Simulation summary

Task: estimate the MACE-MPA-0 (machine-learned potential) result for CaAuAs (P-6m2, No. 187) (uniaxial strain ∥ [1-100]: +2.4%).
Answer: volume 23 Å³/atom

Task: estimate the PET-OMat-S (machine-learned potential) result for Mg2Pt9Au (P4/mmm, No. 123).
Answer: formation energy -0.4 eV/atom

Q: What does PET-OMat-S (machine-learned potential) give for BaScAgSe3 (P21/m) (-0.8% biaxial strain in the (001) plane)?
A: The volume is 26 Å³/atom.

Q: What does MS0 give for RaVSeO6 (P312) (at 6 GPa)?
A: The density of states within about 0.2 eV of the Fermi level is 0.220 states/eV per atom.

Task: estimate the vdW-DF-cx result for TaAg5 (P-62m).
Answer: calculated band gap 0.0 eV

As measured, unstrained MgWO4 (wolframite, monoclinic, P2/c) has a band gap of 4.06 eV.
Q: What does PBE0@PBE give for wolframite-type magnesium tungsten oxide (P2/c, No. 13) (uniaxial strain ∥ [100]: +1.5%)?
A: The calculated smallest direct gap is 5.958 eV.

Q: What does OFR2 give for Mn2HfZr2S8 (C2/m, No. 12)?
A: The density of states within about 0.4 eV of the Fermi level is 0.165 states/eV per atom, the spin polarisation near the Fermi level is 14.00 % and the largest spin moment on one atom is 4.161 μB.

Q: What does SCAN give for α-NbPd3 (+2.4% (001) biaxial strain, out-of-plane dimension fixed)?
A: The density of states within about 0.2 eV of the Fermi level is 0.462 states/eV per atom, the mean Fermi velocity is 4.590 10⁵ m/s, the energy relative to the unstrained cell is 24.69 meV/atom and the mean in-plane stress, positive in tension is 10.48 GPa.